First-principles data

## Ir2Pt6GeSi7 (space group Pm, No. 6), neutral vacancy on the Pt sublattice (site 3 of 6), 32-atom cell
LDA results
density of electronic states g(E) within roughly 0.4 eV on either side of the Fermi level: 0.218 states/eV per atom

## Hf4ZnGaN2 (space group P-6m2, No. 187), neutral vacancy on the Ga sublattice, 32-atom cell
r²SCAN results
density of electronic states g(E) within roughly 0.4 eV on either side of the Fermi level: 0.397 states/eV per atom

## Ba3ScTi2O9 (space group P-3m1, No. 164), Zr substitutional on Ti, 1 in 4
rMS-RPBEl results
density of electronic states g(E) within roughly 0.4 eV on either side of the Fermi level: 0.539 states/eV per atom
spin polarisation in the vicinity of the Fermi level: -7.93 %
total spin moment m_s of the cell: 0.456 μ_B
largest atomic spin magnetic moment: 0.060 μ_B

## Fe2Co5Ni3 (space group P3m1, No. 156)
PBEsol results
density of electronic states g(E) within roughly 0.4 eV on either side of the Fermi level: 1.351 states/eV per atom
spin polarisation in the vicinity of the Fermi level: -26.90 %
largest atomic spin magnetic moment: 2.150 μ_B

## MgSc5Cu6 (space group Immm, No. 71)
HSEsol results
density of electronic states g(E) within roughly 0.4 eV on either side of the Fermi level: 0.524 states/eV per atom

## PdZn2F6 (space group P-31m, No. 162), neutral native Pd interstitial, 27-atom cell
r²SCAN results
remark: doubtful: a missing or small moment may come from starting with too little spin, or none
density of electronic states g(E) within roughly 0.4 eV on either side of the Fermi level: 0.219 states/eV per atom

## La6Bi2AsTe3 (space group P-1, No. 2), Pb substitutional on Bi, 1 in 6
r²SCAN results
density of electronic states g(E) within roughly 0.4 eV on either side of the Fermi level: 0.430 states/eV per atom

## Ca3Al2Si2 (space group C2/m, No. 12)
PBEsol results
density of electronic states g(E) within roughly 0.4 eV on either side of the Fermi level: 0.352 states/eV per atom

## Mg4Co (space group C2/c, No. 15), Mn substitutional on Co, 1 in 6
HSEsol results
density of electronic states g(E) within roughly 0.4 eV on either side of the Fermi level: 0.329 states/eV per atom
spin polarisation in the vicinity of the Fermi level: -11.18 %
total spin moment m_s of the cell: 11.37 μ_B
largest atomic spin magnetic moment: 4.055 μ_B

## InNiSn (space group F-43m, No. 216)
PBEsol results
density of electronic states g(E) within roughly 0.4 eV on either side of the Fermi level: 0.381 states/eV per atom

## Li5Tl2 (space group R-3m, No. 166), In substitutional on Tl, 1 in 8
WC results
density of electronic states g(E) within roughly 0.4 eV on either side of the Fermi level: 0.353 states/eV per atom

## YbFe2Ge2 (space group I4/mmm, No. 139), Zn substitutional on Ge, 1 in 10
PBEsol+SOC results
remark: 4f moments left out
density of electronic states g(E) within roughly 0.4 eV on either side of the Fermi level: 0.778 states/eV per atom
total spin moment m_s of the cell: 17.57 μ_B
largest atomic spin magnetic moment: 1.998 μ_B
maximum on-site orbital magnetic moment (absolute value): 0.065 μ_B

## Ti6Ga2C (space group P4/mmm, No. 123), neutral native C interstitial, 36-atom cell
HSEsol results
density of electronic states g(E) within roughly 0.4 eV on either side of the Fermi level: 0.580 states/eV per atom

## MgRh4Al3 (space group P4/mmm, No. 123), neutral Rh-on-Al antisite (site 2 of 3), 32-atom cell
optB88-vdW results
density of electronic states g(E) within roughly 0.4 eV on either side of the Fermi level: 0.356 states/eV per atom

## ScVFe4 (space group F-43m, No. 216), Ta substitutional on Sc, 1 in 4
r²SCAN results
remark: doubtful
density of electronic states g(E) within roughly 0.4 eV on either side of the Fermi level: 0.807 states/eV per atom
spin polarisation in the vicinity of the Fermi level: -33.04 %
total spin moment m_s of the cell: 25.08 μ_B
largest atomic spin magnetic moment: 2.557 μ_B

## inverse perovskite Yb3PbO
PBEsol results
remark: doubtful: the average over energy may be far from the value at the Fermi level itself, and can even change the other way
density of electronic states g(E) within roughly 0.4 eV on either side of the Fermi level: 8.047 states/eV per atom

## Ta4AlC3 MAX phase, Cu substitutional on Al, 25% Cu
r2SCAN-L results
density of electronic states g(E) within roughly 0.4 eV on either side of the Fermi level: 0.333 states/eV per atom

## Zr5AlSn2 (space group C2/c), neutral Zr-on-Sn antisite, 32-atom cell
HSE06 results
density of electronic states g(E) within roughly 0.4 eV on either side of the Fermi level: 0.695 states/eV per atom

## La2Lu4IrTe2 (space group Amm2)
optPBE-vdW results
density of electronic states g(E) within roughly 0.4 eV on either side of the Fermi level: 0.901 states/eV per atom

## HfTe3 (space group P2_1/m, No. 11), Sn substitutional on Hf, 8.33% Sn
rVV10 results
density of electronic states g(E) within roughly 0.4 eV on either side of the Fermi level: 0.410 states/eV per atom

## ordered LaGa0.5Al2.5 (space group Amm2, No. 38)
vdW-DF3-opt2 results
density of electronic states g(E) within roughly 0.4 eV on either side of the Fermi level: 0.339 states/eV per atom

## Y2IrRh3Ge4 (space group P-4m2, No. 115), neutral native Ir interstitial, 30-atom cell
LAK results
density of electronic states g(E) within roughly 0.4 eV on either side of the Fermi level: 0.381 states/eV per atom

## MnCo2Ge (space group Cmmm, No. 65)
N12 results
density of electronic states g(E) within roughly 0.4 eV on either side of the Fermi level: 0.487 states/eV per atom
spin polarisation in the vicinity of the Fermi level: 42.91 %
largest atomic spin magnetic moment: 2.975 μ_B
lab value: MnCo2Ge (Fm-3m): ordered moment 3.25 μB (for Mn, XMCD)

## Cs2TlMnCl6 (space group Fm-3m, No. 225), neutral vacancy on the Cl sublattice, 40-atom cell
HSE06 results
density of electronic states g(E) within roughly 0.4 eV on either side of the Fermi level: 0.084 states/eV per atom
spin polarisation in the vicinity of the Fermi level: 86.81 %
total spin moment m_s of the cell: 17 μ_B
largest atomic spin magnetic moment: 4.404 μ_B